Calculated properties

DFT (PBEsol) gives ordered GaP0.25As0.25Sb0.5 (space group R3m, #160) a cell volume per atom of 24.9 Å3/atom. HSE06 hybrid DFT gives YCoAl2 (space group Cmcm, #63) (+1% uniaxial strain along [100]) a cell volume per atom of 17.5 Å3/atom. DFT (PBEsol) gives MgCd3Te4 (space group Pmm2) (+3.6% shear strain between [001] and [010]) a lowest zone-center optical phonon frequency (negative if imaginary) of 32.49 cm-1. HSE06 hybrid DFT predicts that CaTiPt2In (space group I-4m2, #119) has a lowest zone-center optical phonon frequency (negative if imaginary) of 65.62 cm-1. r2SCAN meta-GGA gives RbPbI3 (space group Pnma) a formation energy of -1.32 eV atom⁻¹. r2SCAN meta-GGA predicts that ordered BaCaZn0.5Cd0.5S3 (space group Amm2, #38) (remark: doubtful: the cell and its end members may not have kept one structure) has a mixing energy relative to BaCaZnS3 and BaCaCdS3 in the Cmcm structure of 2.108 meV per atom. r2SCAN meta-GGA gives FeNi2MgN (space group P4/mmm) (remark: without LO-TO splitting) a top zone-centre optical mode of 670 cm-1. r2SCAN meta-GGA gives trirutile magnesium tantalate (+3% biaxial strain in the (001) plane) a lowest zone-center optical phonon frequency (negative if imaginary) of -33.22 cm-1, an average high-frequency dielectric constant of 4.643, a directionally averaged long-wavelength refractive index of 2.155 and a refractive index difference ne − no of 0.082. Experiment gives unstrained MgTa2O6 (P42/mnm) a refractive index of 2.18 (along c, direct focusing in a polarizing microscope). LAK predicts that silver fluoride (AgF) (space group P63/mmc, #194) has a cell volume per atom of 15.1 Å3/atom. Experimentally, AgF (Fm-3m) has a volume of 14.89 Å³/atom (diffraction). DFT (PBEsol) gives KLaSn2O6 (space group Imm2, #44) a cell volume per atom of 13.3 Å3/atom. DFT-LDA predicts that Rb2HOCl (space group P21/m) has a formation energy of -1.77 eV atom⁻¹. PET-OMat-S (machine-learned potential) predicts that Ta3W (space group Fm-3m, #225) (on the lattice of V3W) (remark: without LO-TO splitting) has a top zone-centre optical mode of 256 cm-1.